1. CsPrCdTe$_{3}$ (cesium praseodymium cadmium telluride) (space group Cmcm, no. 63): HSE (remark: 4f levels left out) calculated minimum direct energy gap 2.27 eV
2. Cd$_{2}$ZnTe$_{3}$ (cadmium zinc telluride) (space group Cc, no. 9): derived from AMSET without the carriers' screening of phonons (r2SCAN's bands fitted to HSE06's, with spin-orbit coupling), and from the phonons' Boltzmann equation (r2SCAN+rVV10) ZT_max (p-type, T = 900 K, κ$_{ph}$ scaled from 300 K) 0.813
3. Sc$_{12}$Ni$_{6}$Si (scandium nickel silicide) (space group Im$\bar{3}$, no. 204): r²SCAN formation energy per atom -0.39 eV atom⁻¹
4. Fe$_{3}$S (iron sulfide) (space group I$\bar{4}$, no. 82): r²SCAN site magnetic moment (max.) 2.95 μ_B, magnetization 2.00 T, spin polarization ratio at the Fermi energy (absolute value) 67 %, energy advantage of parallel spin alignment over the best alternative arrangement 104 meV per magnetic atom
5. intermetallic NbSn$_{2}$ (space group Fddd, no. 70): GGA-PBEsol logarithmic average phonon frequency ω$_{log}$ 10.5 meV, clean-limit London penetration depth 79 nm, ξ$_{0}$ (clean limit) 151 nm, relative spread of the superconducting gap Δ$_{k}$ across the Fermi surface 85 %, λ × mean-squared phonon energy 122 meV²
6. BiSb$_{3}$Te$_{6}$ (space group R$\bar{3}$m, no. 166): HSE06+D3 atomic volume 30.7 A^3/atom
7. Na$_{2}$Ca$_{3}$I$_{8}$ (sodium calcium iodide) (space group R$\bar{3}$m, no. 166): HSE atomic volume 42.5 A^3/atom
8. Hf4GaGe (space group I422): the Boltzmann equation for a metal (r2SCAN, scaled by Ziman's formula, with PBEsol's spin-orbit correction) ρ$_{ph}$(77 K) from Ziman's formula (r2SCAN, with any SOC correction) 5.60 μΩ-cm
9. Ca$_{3}$SnH$_{2}$ (calcium tin hydride) (space group Cmcm, no. 63): HSE06 with spin-orbit coupling, on the junction's k-mesh calculated energy gap E$_{g}$ of the crystal forming the junction (spin-orbit interaction included) 0.51 eV
10. Cu$_{2}$BeSiTe$_{4}$ (space group I$\bar{4}$2m, no. 121): r²SCAN formation energy per atom -0.18 eV atom⁻¹
11. orthorhombic yttrium barium copper oxide: r2SCAN, Reuss's bound at 300 K bulk modulus in the Reuss approximation at T = 300 K from the r2SCAN meta-GGA 107.1 GPa [experiment: bulk modulus 70.8 GPa (295 K, bulk YBCO with microcracks)]
12. Li$_{2}$ZnMnF$_{6}$ (lithium zinc manganese fluoride) (space group R3, no. 146): r²SCAN (remark: the magnetic order is undecided) total magnetic moment per atom 0.00 Bohr magnetons per atom
13. Ba2SrIr (space group Cmcm): r2SCAN+rVV10 density 5.87 g/cm³, E$_{hull}$ (compound itself excluded from the hull) 54 meV per atom, atomization energy per atom 3.63 eV atom⁻¹, total DOS at the Fermi energy 0.63 per eV per atom
14. Fe2Pd5 (space group I4/mmm): r²SCAN (remark: the magnetic order is undecided) total magnetic moment per atom 1.14 Bohr magnetons per atom
15. orthorhombic Y$_{3}$Ge$_{5}$: r²SCAN ρ(300 K) for 8 nm × 8 nm wire (r2SCAN, SOC-corrected where applicable) 84.9 μΩ-cm, Drude relaxation time at 300 K (r2SCAN, with any spin-orbit correction) 5.7 fs, ρ$_{ph}$(77 K) from Ziman's formula (r2SCAN, with any SOC correction) 23.54 μΩ-cm, Drude plasma frequency calculated with r2SCAN 2.65 eV, relative increase in electron-phonon resistivity with temperature at 300 K in r²SCAN (spin-orbit correction included, if any) 0.350 % per K, resistivity along the most resistive direction divided by that along the least resistive (r²SCAN, any spin-orbit correction included) 4.28
16. intermetallic Sc$_{4}$Ni$_{3}$Al$_{16}$ (space group P4/mmm, no. 123): r²SCAN width of the hyperbolic energy window 0.00 eV, chroma √(a*² + b*²) 3, CIELAB L* 80, a* value -3, CIELAB b* 0.0, minimum ħω_p over polarizations 2.07 eV
17. YSc$_{2}$Sb (yttrium scandium antimonide) (space group Cmcm, no. 63): r²SCAN site magnetic moment (max.) 0.37 μ_B, magnetization 0.00 T, spin polarization ratio at the Fermi energy (absolute value) 0.00 %, energy advantage of parallel spin alignment over the best alternative arrangement -11 meV per magnetic atom
18. Ca$_{2}$ZrTiSi$_{2}$O$_{10}$ (space group P$\bar{1}$, no. 2): PBE0 clamped-ion dielectric permittivity ε(∞) 3.49, min. optical phonon freq. (Γ point) 91 cm-1, top of the phonon spectrum at Γ with the LO–TO correction applied 1037 cm-1
19. Nd1 Pd3 Se4 (space group Pm-3n): r²SCAN ρ(300 K) for 8 nm × 8 nm wire (r2SCAN, SOC-corrected where applicable) 118.6 μΩ-cm, electron momentum relaxation time at 300 K (Drude model) 9.2 fs, ρ$_{ph}$(77 K) from Ziman's formula (r2SCAN, with any SOC correction) 18.33 μΩ-cm, Drude plasma frequency calculated with r2SCAN 2.47 eV, relative increase in electron-phonon resistivity with temperature at 300 K in r²SCAN (spin-orbit correction included, if any) 0.345 % per K, resistivity along the most resistive direction divided by that along the least resistive (r²SCAN, any spin-orbit correction included) 1.00
20. dicalcium cuprate (Ca$_{2}$CuO$_{3}$) (space group Immm, no. 71): r²SCAN site magnetic moment (max.) 0.48 μ_B, magnetization 0.00 T, energy advantage of parallel spin alignment over the best alternative arrangement -84 meV per magnetic atom [experiment: ordered moment 0.09 μB (quasi one-dimensional corner-sharing Cu-O chain structure, single crystal, for Cu, zero-field muon spin relaxation)]
21. Ba$_{3}$Cr$_{2}$S$_{6}$ (barium chromium sulfide) (space group R$\bar{3}$c, no. 167): Boltzmann equation in r2SCAN Wigner coherence term as a fraction of the total lattice thermal conductivity at 300 K (r2SCAN, Boltzmann transport) 11.06 %, mean fractional phonon linewidth ⟨Γ/ω⟩ at T = 300 K from r²SCAN 2.2 %
22. Zr$_{4}$C$_{3}$N (space group R$\bar{3}$m, no. 166): r²SCAN atomic volume 12.8 A^3/atom
23. Hf$_{8}$C$_{3}$N$_{2}$ (space group C2/m, no. 12): r²SCAN shear modulus 106 GPa, modulus of elasticity in tension 267 GPa
24. CrB-type LaGa, wavelength: 633, thickness: 10: PBEsol, from the optical spectrum free-carrier plasma frequency ω$_{p}$ 2.70 eV